Task: estimate the r²SCAN result for the (100) facet of FeCoNi [I4mm, no. 107] (4.9 Å thick).
Answer: magnetic moment per atom 1.8 μB per atom

Q: What does PBEsol give for VMoW$_{2}$O$_{10}$ [Cm, no. 8]?
A: The magnetic moment per atom is 0.1 μB per atom.

Task: estimate the PBE result for the (001) facet of orthorhombic manganese phosphide (8.8 Å thick).
Answer: magnetic moment per atom 0.9 μB per atom

Task: estimate the LDA result for a (100) film of CoFe (~8 Å thick, outermost Fe replaced by Pt).
Answer: magnetic moment per atom 1.8 μB per atom

Experiment gives Fe0.5Ni0.5 (alloy, Fm-3m) a saturation moment per atom of 1.65 μB (magnetisation).
Task: estimate the r²SCAN result for NiFe [C2/m, no. 12].
Answer: magnetic moment per atom 1.8 μB per atom

Q: What does PBE give for the (11$\bar{2}$0) facet of Ni$_{2}$Cu [P$\bar{3}$m1, no. 164] (6.3 Å thick)?
A: The magnetic moment per atom is 0.4 μB per atom.

Q: What does MS2 give for ordered CrCl$_{1.5}$Br$_{1.5}$ [R3, no. 146]?
A: The magnetic moment per atom is 0.8 μB per atom.

Task: estimate the LDA result for a sheet of Fe2AsCl [P4mm] (1 layer).
Answer: magnetic moment per atom 1.2 μB per atom

Q: What does PBEsol give for the (110) surface of Co [Fm-3m] (7.5 Å film)?
A: The magnetic moment per atom is 1.7 μB per atom.

Task: estimate the PBE result for a (110) film of MnCoAl$_{2}$ (~8 Å thick, outermost Al replaced by Ga).
Answer: magnetic moment per atom 0.8 μB per atom

Task: estimate the r²SCAN result for a sheet of CeLaTe$_{6}$ [Amm2, no. 38] (2 monolayers).
Answer: magnetic moment per atom 0.1 μB per atom

Task: estimate the PBE result for the (100) facet of BaFe$_{2}$P$_{2}$O$_{8}$ [P$\bar{1}$, no. 2] (8.1 Å thick).
Answer: magnetic moment per atom 0.6 μB per atom

Task: estimate the WC result for a (001) film of Co$_{2}$CuAl (~8 Å thick, indexed on the ordered crystal's axes).
Answer: magnetic moment per atom 0.6 μB per atom

Task: estimate the WC result for HgBa$_{2}$CoO$_{4}$ [P4/mmm, no. 123].
Answer: magnetic moment per atom 0.2 μB per atom

Q: What does LDA give for the (11$\bar{2}$0) facet of chromium monosilicide (CrSi) [P6$_{3}$/mmc, no. 194] (8.3 Å thick)?
A: The magnetic moment per atom is 1.0 μB per atom.

Q: What does PBE give for a (001) film of copper (Cu) (~11 Å thick, outermost Cu replaced by Co)?
A: The magnetic moment per atom is 0.6 μB per atom.

Q: What does PBE give for the (110) surface of IrCoNiCu [Pmm2] (6.4 Å film) (remark: doubtful)?
A: The magnetic moment per atom is 0.8 μB per atom.

Task: estimate the PBE+U result for HfNb$_{2}$VO$_{8}$ [Pmmm, no. 47].
Answer: magnetic moment per atom 0.2 μB per atom

Task: estimate the PBE result for the (11$\bar{2}$0) facet of MnFeTe$_{2}$ [P$\bar{3}$m1, no. 164] (4.1 Å thick).
Answer: magnetic moment per atom 2.0 μB per atom

Q: What does BLYP give for the (010) facet of FeNiB$_{2}$ [Amm2, no. 38] (7.0 Å thick)?
A: The magnetic moment per atom is 0.3 μB per atom.

Q: What does PBEsol give for La$_{3}$TiO$_{6}$ [P$\bar{6}$2m, no. 189]?
A: The magnetic moment per atom is 0.1 μB per atom.

Q: What does WC give for Cr2CN [P-3m1]?
A: The magnetic moment per atom is 0.2 μB per atom.

Q: What does HSE06 give for CoNi$_{3}$O$_{6}$ [R3, no. 146]?
A: The magnetic moment per atom is 0.3 μB per atom.

Task: estimate the PBE result for the (111) facet of L12 Fe$_{3}$Pt [Pm$\bar{3}$m, no. 221] (4.3 Å thick).
Answer: magnetic moment per atom 2.3 μB per atom